Computed values

SrAgCu2 (R-3m) by r²SCAN => resistivity from phonons at 300 K (in the basal plane) 9.350 μΩ cm, resistivity from phonons at 300 K (along c) 39.81 μΩ cm, electron-phonon coupling constant λ 0.345, electrons' mean free path at 300 K 11.69 nm
2H-VTe2 (P63/mmc) by LDA => density of states within about 0.2 eV of the Fermi level 0.808 states/eV per atom, spin polarisation near the Fermi level -17.66 %, largest spin moment on one atom 0.518 μB
rhombohedral Al4GaAs3P2 (R3m) by GGA-PBEsol => bulk modulus 77 GPa
Zr3Cu3SiGe2 (P-62m) by GGA-PBEsol (remark: without LO-TO splitting) => top optical phonon 313 cm-1
VAsO5 (P4/nmm) by r²SCAN => hole mass (harmonic mean over directions) 1.863 m_e
cubic NbBaO3, at 15 GPa by r²SCAN => density of states within about 0.2 eV of the Fermi level 0.225 states/eV per atom, shear modulus (Hill average) 116.0 GPa, Young's modulus (Hill average) 301.4 GPa, elastic constant C11 462.5 GPa, elastic constant C12 143.5 GPa, elastic constant C44 93.57 GPa
monoclinic Zn6Te5O (Pm) by SevenNet-0 (machine-learned potential) (remark: without LO-TO splitting) => top optical phonon 433 cm-1
monoclinic ZnCu2SiS2Te2 (C2), ε_biax = +1.5% in the (001) plane, all other strains zero by r²SCAN (remark: without LO-TO splitting) => top optical phonon 438 cm-1
W8NbMo (P-1) by GGA-PBEsol => bulk modulus 304 GPa
TiAuIn2 (P4/mmm) by vdW-DF-cx (remark: without LO-TO splitting) => top optical phonon 226 cm-1
fergusonite NbYO4 by RS-DDH => calculated band gap 5.79 eV; vs observed: band gap 4.1 eV (powder, absorption edge and luminescence excitation)
monoclinic Nb2TaS6H3 (Cm) by LDA => energy of formation -1.24 eV/atom